Li2HfN2 [P-3m1] by DFT (r2SCAN) => shear modulus 128 GPa, elastic modulus (E) 298 GPa
CrAsSe3 [C2/m] by r2SCAN+rVV10 => net magnetic moment μ 0.60 μ_B/atom
Ni7InAs2 [I4/mmm] by r2SCAN+rVV10 => E_f -0.18 eV atom⁻¹
Zr3Cu4Ge4 [Immm] by DFT (r2SCAN) => net magnetic moment μ 0.00 μ_B/atom
Mg2CdSe3 [Cc] by r2SCANh => V/N 27.0 Å^3/atom
La3GaSe6 [Cmc21], (1 1 0) surface by r2SCAN+rVV10 => VBM depth below vacuum 4.96 eV
Fe4AlGe [C2/m] by time-dependent r2SCAN => TDDFT principal electron energy-loss peak position 20.7 eV
scheelite-type GdVO4 by DFT (r2SCAN) => B0 151 GPa; vs observed: GdVO4 (I41/amd): bulk modulus 114.6 GPa (powder, ultrasonic measurements)
ordered AgInTe0.5Se1.5 [C2] by hybrid DFT (HSE06) => calculated minimum direct energy gap 0.94 eV, D_calc 5.67 g/cm^3, energy relative to competing phases 8 meV atom⁻¹
MnCo3Ge2 [P-3m1] by DFT (r2SCAN) => largest atomic magnetic moment 3.33 Bohr magnetons, spontaneous magnetization 1.02 T, magnitude of the spin polarisation P at the Fermi energy 58 %, energy change from FM to the most stable non-FM ordering 17 meV per magnetic atom
Ra3Sr3Sb2N2 [P63/mmc] by r2SCAN+rVV10 => B0 41 GPa
Rb2PdO2 [Immm] by TASK => calculated difference between the minimum direct gap and the fundamental gap with the TASK functional 0.18 eV
Cs2Pt3Se4 [Fmmm] by hybrid DFT (HSE06) => calculated electronic band gap 2.22 eV
Li2CuSb [F-43m], (3 3 1) surface by r2SCAN+rVV10 (remark: may be polar) => surface energy 0.74 J/m²
YOsB2 [Pnma], (2 1 0) surface by DFT (r2SCAN) => surface energy 2.02 J/m²
Sc2UO6 [P42/mnm], (1 1 0) surface by DFT (r2SCAN) => surface energy 1.02 J/m²
α-ThSi2-type LaGe2 [I41/amd], (1 1 0) surface by DFT (r2SCAN) => surface energy 0.66 J/m²
NaSnSbTe3 [P3m1] by hybrid DFT (HSE06) => calculated electronic band gap 0.78 eV
PdAs2O6 [P-31m] by r2SCAN+DMFT at 600 K with no U on the anions, paramagnetic, at long wavelengths => long-wavelength refractive index from DMFT 2.22
Ti2Ge [P-62m] by DFT (r2SCAN) => E_f -0.67 eV atom⁻¹
Ba2ThS6 [P42/nmc], gap: G0W0 by MPB, on r2SCAN+rVV10 with the gap of G0W0@r2SCAN => shortest anomalous-dispersion wavelength λ_min of a waveguide 658 nm
βI-Li2CoSiO4 by HSE06, on the structure from r2SCAN+U => optical dielectric constant 2.87
Y3SiSe2 [Immm], spin-orbit: if heavy by DFT (r2SCAN) => r2SCAN square-wire resistivity ρ (w = 8 nm, T = 300 K, any SOC correction included) 31.8 micro-ohm cm
FePO4 [Imma], double counting: following, bands: pbesol, kelvin: 600, wavelength: 633 by PBEsol+DMFT at 600 K with no U on the anions => paramagnetic band gap in the DMFT optical calculation 3.8 eV, reflectance at a wavelength of 633 nm from dynamical mean-field theory 7 %, absorption coefficient at a wavelength of 633 nm from dynamical mean-field theory 0.0 per μm, photon energy at which an insulator's DMFT absorption coefficient reaches 5 μm⁻¹ 4.6 eV, solar absorptance αs of a 200 nm thick film (DMFT) 0.0 %
chalcopyrite AgAlTe2 by fully quasi-harmonic phonons in HSE06 (with r2SCAN's k-mesh correction) => HSE06 fully quasi-harmonic mean linear CTE at room temperature 9.1 ppm/K
ordered CdSnAs1.5P0.5 [C2] by HSEsol => net magnetic moment μ 0.00 μ_B/atom
ordered Ba0.5Ca0.5HfO3 [I4mm] by BSE on r2SCAN => X-ray linear dichroism (XLD) at the oxygen K edge 1.27 Mb, BSE depth of the lowest-energy O K-edge XAS peak below the CBM 0.1 eV
Fe2TiO5 [Cmcm] by r2SCAN+U => wavenumber of the softest optical phonon 127 cm-1
Hf3AsN [Cmcm] by DFT (r2SCAN) => D_calc 12.97 g/cm^3, energy relative to competing phases -18 meV atom⁻¹, atomisation energy per atom 6.68 eV atom⁻¹, electronic DOS g(EF) 0.28 per eV per atom
HfCoSi [Pnma] by DFT (r2SCAN) => width of the hyperbolic energy window 0.00 eV, C* value in CIELAB colour space 4, L* 76, CIE a* -1, colour coordinate b* 4, smallest principal plasma frequency ħω_p 1.79 eV
Ti2Mn [I4/mmm] by DFT (r2SCAN) => net magnetic moment μ 0.38 μ_B/atom
Sr3Fe3SbSi2O14 [P321] by r2SCAN+U+rVV10 => E_f -2.59 eV atom⁻¹